Computed values

B5N2SbPAs [Cm]
functional: HSE06
average volume per atom: 10.4 A^3/atom

ScNi2Pb [Fm-3m]
functional: r2SCAN
lowest ω_opt(Γ) (< 0 if imaginary): 87.04 cm-1

LiAgSe [Pmn21]
functional: r2SCAN
lattice parameter a: 4.247 Å
lattice parameter b: 6.323 Å
lattice parameter c: 4.491 Å
calculated density: 5.336 g/cm³
mean NN distance: 2.567 Å
average distance from Se to its 7 nearest neighbors: 2.615 Å

AuAlSeS [Pma2]
functional: LDA
average volume per atom: 22.3 A^3/atom

Sc2InAlN4 [C2/m]
functional: r2SCANh
calculated direct band gap: 2.900 eV

Ba2CdIn [Fm-3m], on the lattice of Ba2ZnIn
functional: r2SCAN
remark: without LO-TO splitting
highest phonon wavenumber at q = 0 (without LO–TO splitting): 96 cm-1

IrPTe [Pmn2_1]
functional: r2SCAN
CBM effective mass: 0.46 m_0

CrSi2 [Fddd], +1% biaxial strain in the (001) plane
functional: PET-OMat-S (machine-learned potential)
energy relative to the unstrained structure: 2.097 meV per atom
average in-plane stress (tensile positive): 2.777 GPa

AgCdSeF [P4/nmm], with the lattice vectors of AgPbSeF
functional: r2SCAN
mean NN distance: 2.639 Å
avg. NN distance at the Cd site (4 neighbors): 2.423 Å

ZnTe [P4_2/mnm]
functional: Stillinger-Weber (force field)
remark: without LO-TO splitting
highest phonon wavenumber at q = 0 (without LO–TO splitting): 309 cm-1
observed: ZnTe (zinc blende, F-43m): highest zone-centre phonon = 177 cm⁻¹ (single crystal, 300 K, off-resonance Raman)

GaAl4N5 [Imm2]
functional: HSE06
calculated direct band gap: 4.433 eV

In2O3 [R-3], under +0.75% shear between [11-20] and [1-100]
functional: r2SCAN
energy relative to the unstrained structure: 0.186 meV per atom
shear component of the stress tensor: 0.591 GPa

Ba2Cd2In [Immm]
functional: PET-MAD-S 1.6 (machine-learned potential)
lowest ω_opt(Γ) (< 0 if imaginary): 52.34 cm-1

LiICl2 [R-3m]
functional: PBEsol
remark: doubtful: it relaxed to a cell whose proportions differ from the given one's by over 8%
formation energy per atom: -0.85 eV per atom

Au2AgZn [P4/mmm]
functional: r2SCAN
N(E) within ~0.2 eV of E_F: 0.259 states/eV per atom
average v_F: 11.00 10⁵ m/s

SrBi2HfO6 [R3], at a pressure of 4 GPa
functional: r2SCAN
lattice parameter a: 5.965 Å
calculated density: 8.652 g/cm³
mean NN distance: 2.163 Å
avg. NN distance at the Hf site (6 neighbors): 2.101 Å